[DFT (PBEsol)] cubic ZrK3NaSe4 in P-43m, no. 215: calculated E_g (direct) = 1.883 eV
[MS-B86bl] Nb2B in R3m: density of electronic states g(E) within roughly 0.2 eV on either side of the Fermi level = 0.735 states/eV per atom
[r2SCAN+rVV10] monoclinic vanadium tetrafluoride in P2_1/c, no. 14: highest spin moment of any atom = 0.830 μB
[hybrid DFT (HSE06)] ZrV2S5Se in Cm (remark: doubtful: it includes the strain energy of another functional's geometry): heat of formation = -1.17 eV/atom
[GFN1-xTB (tight binding)] rhombohedral CGeSi8 in R3m, no. 160: density of electronic states g(E) within roughly 0.2 eV on either side of the Fermi level = 0.049 states/eV per atom
[DFT (r2SCAN)] Ba2MgInZn2Ga4 in C222, -1.5% biaxial strain in the (001) plane (remark: without LO-TO splitting): highest optical phonon frequency at Γ = 247 cm-1
[DFT (PBEsol)] trigonal Ti2HfC3 in P3m1, no. 156: bulk modulus B_0 = 168 GPa
[mBEEF] trigonal SrLi2Se2 in P-3m1, no. 164: V/N = 23.1 Å³ per atom
[MACE-MPA-0 (machine-learned potential)] tetragonal NbLaPb2O6 in I4/m, no. 87: V/N = 15.7 Å³ per atom
[DFT (r2SCAN)] tetragonal Nb2Ta2GeSi in P4mm, no. 99: V/N = 16.7 Å³ per atom
[MACE-MPA-0 (machine-learned potential)] δ-YH2 in Fm-3m: heat of formation = -0.78 eV/atom; vs observed: formation enthalpy -225 kJ/mol
[MS-PBEl] hexagonal Ir3LaGe2 in P6/mmm, no. 191: V/N = 17.4 Å³ per atom
[DFT (r2SCAN)] CdZn3Te4 in P-4m2: cell parameter a = 4.390 Å, lattice constant c = 12.52 Å, volumetric mass density = 5.639 g/cm³, average nearest-neighbour interatomic distance = 2.676 Å, minimum distance from Cd to its nearest neighbors = 2.812 Å, longest center-to-vertex distance in the Cd coordination polyhedron = 2.812 Å
[AM05] L12 Pt3Mn in Pm-3m, no. 221, +2% equibiaxial strain in (111): lowest q = 0 optical phonon frequency ν_opt (minus sign if imaginary) = 115.1 cm-1
[r2SCAN+rVV10] trigonal MnCd2I6 in P-31m, no. 162: highest spin moment of any atom = 4.638 μB
[r2SCAN+rVV10] tetragonal Sn2CuSrSi in I4mm, no. 107: heat of formation = -0.32 eV/atom
[hybrid DFT (HSE06)] Sr2RuGa in R3m: heat of formation = -0.19 eV/atom
[r2SCAN+SOC] Ta4WN5 in P-6m2: density of electronic states g(E) within roughly 0.2 eV on either side of the Fermi level = 0.218 states/eV per atom
[DFT-LDA] AuGaSn in F-43m: calculated band gap E_g = 0.00 eV
[r2SCAN+D3(BJ)] orthorhombic perovskite scandium aluminate: heat of formation = -3.63 eV/atom
[r2SCAN+D4] pyroxene-type GaBiO3, uniaxial strain ε = -2.4% along [001]: static relative permittivity = 24.2
[MACE-MPA-0+D3(BJ) (machine-learned potential)] orthorhombic copper germanate, -1% equibiaxial strain in (001) (remark: not the ground state): lowest q = 0 optical phonon frequency ν_opt (minus sign if imaginary) = 60.34 cm-1
[DFT (PBEsol)] orthorhombic AuPdCuMg in Pmmm, no. 47 (remark: without LO-TO splitting): highest optical phonon frequency at Γ = 290 cm-1
[DFT (PBEsol)] tetragonal In2CuNb in P4/mmm, no. 123: intrinsic resistivity at 300 K = 9.5 uOhm cm
[DFT (PBEsol)] tetragonal InTa3 in P4/mmm, no. 123: lowest q = 0 optical phonon frequency ν_opt (minus sign if imaginary) = 110.4 cm-1, basal-plane resistivity due to electron-phonon scattering at 300 K = 22.25 uOhm cm, e-ph resistivity at 300 K (I ∥ c) = 42.82 uOhm cm, electron-phonon coupling constant λ = 0.303, 300 K electron mean free path = 6.548 nm
[BEEF-vdW] monoclinic potassium hydrosulfide in P2_1/m, no. 11, (001) in-plane biaxial strain of +2.4%, no out-of-plane cell relaxation: E_strained − E_unstrained = 2.514 meV atom⁻¹, average of the two in-plane principal stresses (tension taken as positive) = 0.750 GPa
[DFT (PBEsol)] Si6CSn2Ge3 in C2, +0.8% biaxial strain in the (001) plane (remark: without LO-TO splitting): highest optical phonon frequency at Γ = 646 cm-1
[PET-OMat-S+D3(BJ) (machine-learned potential)] triclinic In3ZnPTe4 in P1, no. 1: Hill-averaged shear modulus G_H = 19.18 GPa, Hill Young's modulus E_H = 48.51 GPa, Poisson's ratio (Voigt–Reuss–Hill average) = 0.265, polycrystalline longitudinal sound velocity = 3.262 km/s, transverse wave speed c_T in a polycrystalline solid = 1.845 km/s, Θ_D (elastic) = 194.2 K
[RS-DDH] rock-salt BaTe in Fm-3m, +1.5% biaxial strain in the (001) plane: calculated E_g (direct) = 3.004 eV
[hybrid DFT (HSE06)] orthorhombic nickel digermanide in Pnnm, no. 58: V/N = 15.2 Å³ per atom
[optB88-vdW] PdGa in Pm-3m: calculated band gap E_g = 0.00 eV
[PET-MAD-S 1.6+D3(BJ) (machine-learned potential)] rhombohedral BiMgCaCl in R-3m, no. 166: lowest q = 0 optical phonon frequency ν_opt (minus sign if imaginary) = 50.45 cm-1